compound & symmetry & case & method & remark & result & measured \\
\hline
NbSn3Se8 & P-6m2, #187 & uniaxially strained by +1.2% along [11-20] & rev-vdW-DF2 & - & D(E) averaged from about 0.4 eV below to about 0.4 eV above E_F 0.501 states/eV per atom & - \\
Fe2SiSn2 & Cmce & - & DFT-PBE & - & unit-cell edge length a 5.520 Å; b-axis length 17.88 Å; length of lattice vector c 6.592 Å & - \\
Ni7Ru & Im-3m & - & SevenNet-l3i5 (machine-learned potential) & - & average volume per atom 11.2 Å3/atom & - \\
NbTi3Si4 & Pmmm, #47 & - & PET-MAD-S 1.6 (machine-learned potential) & - & lowest ω_opt(Γ) (< 0 if imaginary) -55.44 cm-1 & - \\
Al2Au & I4/mcm, #140 & - & DFT-PBEsol & - & unit-cell edge length a 6.212 Å; length of lattice vector c 5.341 Å; mass density 8.087 g/cm³; mean distance to the closest neighbouring atom 2.647 Å; smallest first-neighbour distance of gold 2.670 Å; longest Au bond length in the first coordination shell 2.716 Å & Al2Au (C1, Fm-3m): density = 7.5 g/cm³ \\
WMo2ReS8 & Pmm2 & -1.2% uniaxial strain along [010] & rev-vdW-DF2 & - & unit-cell edge length a 3.158 Å; b-axis length 12.18 Å; length of lattice vector c 5.493 Å; mass density 6.429 g/cm³; mean distance to the closest neighbouring atom 2.403 Å; smallest first-neighbour distance of tungsten 2.409 Å & - \\
SnSi2 & I4/mmm, #139 & - & DFT-PBEsol & - & D(E) averaged from about 0.2 eV below to about 0.2 eV above E_F 0.456 states/eV per atom; total-energy difference E − E_Cm 158.4 meV/atom & - \\
K2Ni2Ge2O7 & P-31m, #162 & - & PBE+U & - & highest spin magnetic moment among all atomic sites 1.800 Bohr magnetons & - \\
CdHg5Se6 & Pm & - & DFT-PBE & doubtful & Hill shear modulus 11.00 GPa; modulus of elasticity (Hill average) 30.40 GPa; ν (Hill average) 0.382; longitudinal wave velocity of the polycrystalline aggregate 2.825 km/s; transverse elastic wave velocity in the polycrystal 1.236 km/s; Debye temperature from elastic wave velocities 132.9 K & - \\
hexagonal InN & - & -1.2% (0001) biaxial strain & GFN1-xTB (tight binding) & - & average volume per atom 17.2 Å3/atom & unstrained InN (P63mc): volume = 15.39 Å³/atom (diffraction) \\
ordered Hf0.5Zr0.5S2 & P21/m, #11 & - & SevenNet-l3i5 (machine-learned potential) & - & formation energy -1.50 eV per atom & - \\
CoNi3Ge2Si2 & Pm, #6 & ε_biax = +4.5% in the (001) plane, all other strains zero & DFT-PBEsol & - & mean distance to the closest neighbouring atom 2.338 Å; smallest first-neighbour distance of cobalt 2.271 Å; longest Co bond length in the first coordination shell 2.997 Å & - \\
wurtzite CdTe & - & -0.5% (0001) biaxial strain & DFT-PBEsol & - & average volume per atom 34.0 Å3/atom & unstrained CdTe (F-43m): volume = 34.01 Å³/atom (diffraction) \\
Heusler MnNi2Ge & Fm-3m & - & DFT-PBE & - & D(E) averaged from about 0.2 eV below to about 0.2 eV above E_F 0.674 states/eV per atom; average Fermi velocity 4.073 10⁵ m/s; spin polarization around the Fermi energy -24.31 %; highest spin magnetic moment among all atomic sites 3.421 Bohr magnetons & - \\
ZrMoN2 & P-3m1, #164 & +2% (11-20) biaxial strain & DFT-PBE & - & unit-cell edge length a 3.002 Å; length of lattice vector c 5.947 Å; mass density 7.833 g/cm³; mean distance to the closest neighbouring atom 2.245 Å; smallest first-neighbour distance of molybdenum 2.218 Å; longest Mo bond length in the first coordination shell 2.226 Å & - \\
NiIrGe & P4/nmm, #129 & - & DFT-PBE & - & average volume per atom 13.6 Å3/atom & - \\
NbFeCoSi & F-43m, #216 & uniaxially strained by -3% along [110] & DFT-PBE & - & calculated energy gap 0.00 eV & - \\
BiSBr & - & sheet, +0.75% biaxial strain in its plane & DFT-PBE & - & electron affinity 5.04 eV & - \\
MnFeTi2O6 & R3 & at 4.5 GPa & DFT (r2SCAN) & - & highest spin magnetic moment among all atomic sites 3.952 Bohr magnetons & - \\
W2NbCN2 & Cm, #8 & Cm configuration, 44% heteroatomic pairs & TPSS & doubtful: it includes the strain energy of another functional's geometry & formation energy -0.38 eV per atom & - \\
HfSiC2 & P3m1, #156 & - & PET-OMat-S (machine-learned potential) & - & C44 19.96 GPa; ν (Hill average) 0.354 & - \\
Cd3ZnS3Se & R3m, #160 & +1.6% (10-10) biaxial strain & hybrid DFT (HSE06) & - & calculated energy gap 2.04 eV & - \\
GeSe & - & ultrathin sheet & DFT-PBE & - & unit-cell edge length a 3.669 Å; mean distance to the closest neighbouring atom 2.564 Å; vertical height h between the lowest and highest atoms 1.444 Å; smallest first-neighbour distance of selenium 2.564 Å; longest Se bond length in the first coordination shell 2.564 Å & - \\
CsKH6GeO6 & R3, #146 & - & SevenNet-0 (machine-learned potential) & without LO-TO splitting & ω_max(Γ) 3556 cm-1 & - \\
OsGe & P213, #198 & +1.6% (111) biaxial strain & DFT-PBEsol & - & average volume per atom 14.9 Å3/atom & - \\
B2 RuAl & - & -1% (001) biaxial strain & DFT (LDA) & - & D(E) averaged from about 0.2 eV below to about 0.2 eV above E_F 0.778 states/eV per atom; average Fermi velocity 5.640 10⁵ m/s & - \\
HfSi5C3Ge3 & Pm, #6 & - & DFT-PBEsol & - & average volume per atom 15.2 Å3/atom & - \\
Fe3Pt2Co3 & P-4m2, #115 & - & EAM (force field) & - & average volume per atom 11.9 Å3/atom & - \\
L12 MnNi3 & - & ε_biax = -2.25% in the (001) plane, all other strains zero & DFT-PBE & - & magnetization M 1.19 μB/atom & unstrained MnNi3 (Pm-3m): saturation moment per atom = 1.015 μB (ordered, annealed 3 weeks at 470 C, extrapolated to infinite field and 0 K, specific magnetization) \\
Nb3Ir & Pm-3n, #223 & - & DFT (r2SCAN) & - & average volume per atom 17.1 Å3/atom & volume = 16.92 Å³/atom (diffraction) \\
CuAu-ordered GaAs0.5Sb0.5 & P-4m2, #115 & uniaxially strained by +1% along [001] & DFT-PBEsol & - & E(ε) − E(0) 0.540 meV/atom; uniaxial stress (tension positive) 0.681 GPa & - \\
cubic K2SnBr6 & - & -0.8% (001) biaxial strain & SevenNet-0 (machine-learned potential) & - & average volume per atom 34.9 Å3/atom & - \\